Simulation summary

At the r²SCAN+U level, SrFeSiO4 (space group Cc) shows a volume of 14.2 Å³ per atom.

When Cu2CoSnSe4 (I-42m) is measured, the volume is 22.72 Å³/atom (diffraction). At the PBE level, stannite Cu2CoSnSe4 shows a volume of 23.1 Å³ per atom.

When NaAuTe (P63/mmc) is measured, the volume is 25.54 Å³/atom (diffraction). According to rev-vdW-DF2, NaAuTe (space group Cmcm) has a volume of 29.4 Å³ per atom.

At the PBE level, GdTaO4 (space group P2/c) shows a formation energy of -3.22 eV per atom.

At the r²SCAN level, TaVB2 (space group Amm2) shows a volume of 10.2 Å³ per atom.

According to rev-vdW-DF2, Li2ThSe3 (space group R3) has a volume of 26.1 Å³ per atom.

At the HSE06 level, HgWF6 (space group R-3) shows a computed band gap of 1.65 eV.

According to PBE, TiBeSi (space group P6_3/mmc) has a density of 3.70 g/cm³, an energy above competing phases of -7 meV/atom, a cohesive energy of 5.06 eV/atom and a states at Fermi level of 0.26 per eV per atom.

At the r²SCAN level, LiGaSi2O6 (space group C2) shows a formation energy of -2.70 eV per atom.

According to HSE06, Na2ZnGeO4 (space group Pc) has a formation energy of -1.79 eV per atom.

According to DD-r²SCANH with spin-orbit coupling, AlAsO3 (space group R-3) has a computed band gap of 6.43 eV.

According to PET-MAD, NiSeS(001) surface (space group P2/m) has a transition-state energy for splitting H2O by a learned potential, which relaxed the structures of 1.50 eV, an adsorption energy of whole H2O by a learned potential, which relaxed the structures of -0.33 eV and an energy of H2O's fragments side by side by a learned potential, which relaxed the structures of 1.35 eV.